First-principles data

We ran GGA-PBEsol on cubic zinc monosulfide (+1.5% uniaxial strain along [111], other dimensions held) and found that its strain energy is 1.250 meV per atom.
When trigonal TiNbB (P3m1, no. 156) is calculated with GGA-PBEsol, the resistivity–mean free path product in the basal plane is 10.19 10⁻¹⁶ Ω m², the ρλ along the c-axis is 24.51 10⁻¹⁶ Ω m², the VRH Poisson's ratio is 0.302, the longitudinal sound velocity vl (polycrystalline) is 6.259 km s⁻¹, the isotropic aggregate VS is 3.334 km s⁻¹ and the Debye temperature ΘD from the average sound velocity is 459.7 K.
We ran GGA-PBEsol on rhombohedral ordered Ga₀.₅In₀.₅N (R3m, no. 160) and found that its arithmetic mean of the Voigt and Reuss shear moduli is 70.03 GPa, its VRH-averaged elastic modulus E is 182.7 GPa, its elastic constant C11 is 262.9 GPa, its elastic constant C12 is 101.3 GPa and its elastic constant C13 is 88.78 GPa.
When InAlPAs (P3m1) (-0.75% biaxial strain in the (0001) plane) is calculated with PBEsol on HSE06 bands + SOC, the directionally averaged electron mobility at 300 K is 192.4 cm²/Vs, the μn (∥ strain plane, avg., 300 K) is 190.1 cm²/Vs, the μn (300 K, normal to strain plane) is 197.0 cm²/Vs, the orientation-averaged mobility of holes at 300 K is 206.4 cm²/Vs, the average μh in the strain plane at 300 K is 254.6 cm²/Vs and the out-of-plane hole mobility at 300 K (normal to the strain plane) is 109.8 cm²/Vs.
Experiment gives BN (cubic (borazon), F-43m) at ambient pressure a density of 3.45 g/cm³ (single crystal). Experiment gives BN (cubic, F-43m) at ambient pressure a = 3.616 Å (300 K). When cubic boron nitride (F4̄3m, no. 216) (at 4 GPa) is calculated with GGA-PBEsol, the cell parameter a is 3.595 Å, the mass per unit volume is 3.547 g/cm3, the average nearest-neighbor distance is 1.557 Å, the d_min(B–first shell) is 1.557 Å, the maximum distance from B to its first-shell neighbors is 1.557 Å and the change in cell volume is -1.014 %.
As measured, AlN (P63mc) has a band gap of 6.02 eV (298 K, direct). We ran HSE on aluminium nitride and found that its calculated lowest direct band-gap energy E_dir is 5.562 eV.
When NiAl (CsCl structure, Pm-3m) at ambient pressure is measured, the band gap is 0 eV (metallic, no gap). We ran GGA-PBE on B2 nickel monoaluminide (at 2.5 GPa) and found that its calculated Eg is 0.00 eV.
When B2 AuZn (-0.5% uniaxial strain along [111]) is calculated with PBE+D3, the DOS within ~0.2 eV of EF is 0.238 states/eV per atom, the average vF is 15.24 10⁵ m/s, the polarization-averaged intraband plasma energy is 9.416 eV, the intraband plasma frequency ωp (E ∥ ab) is 9.383 eV, the Drude plasma energy ħω_p along the c axis is 9.482 eV and the ρ0λ averaged over transport directions is 8.229 10⁻¹⁶ Ω m².
We ran r²SCAN on AlB2-type VB2 (P6/mmm) (+0.75% uniaxial strain along [11-20]) and found that its lowest zone-center optical phonon frequency (negative if imaginary) is 470.1 cm^-1, its e-ph coupling constant is 0.322 and its electron mean free path λ (300 K) is 9.321 nm.
Measurements on unstrained SnS2 (P-3m1) find an electron mobility of 51.5 cm²/(V s) (295 K, Hall mobility, highest value in a review's table). When 2H-SnS2 (P-3m1) (-0.5% biaxial strain in the (0001) plane) is calculated with PBEsol on HSE06 bands + SOC, the directionally averaged electron mobility at 300 K is 72.70 cm²/Vs, the μn (∥ strain plane, avg., 300 K) is 78.21 cm²/Vs, the μn (300 K, normal to strain plane) is 61.69 cm²/Vs, the orientation-averaged mobility of holes at 300 K is 13.78 cm²/Vs, the average μh in the strain plane at 300 K is 5.889 cm²/Vs and the out-of-plane hole mobility at 300 K (normal to the strain plane) is 29.57 cm²/Vs.
We ran GGA-PBE on tetragonal Ga₃Sb₂As (I4̄m2, no. 119) and found that its average volume per atom is 27.9 Å³/atom.
When Hf3AlB8 (P6/mmm) is calculated with GGA-PBEsol, the calculated Eg is 0.00 eV.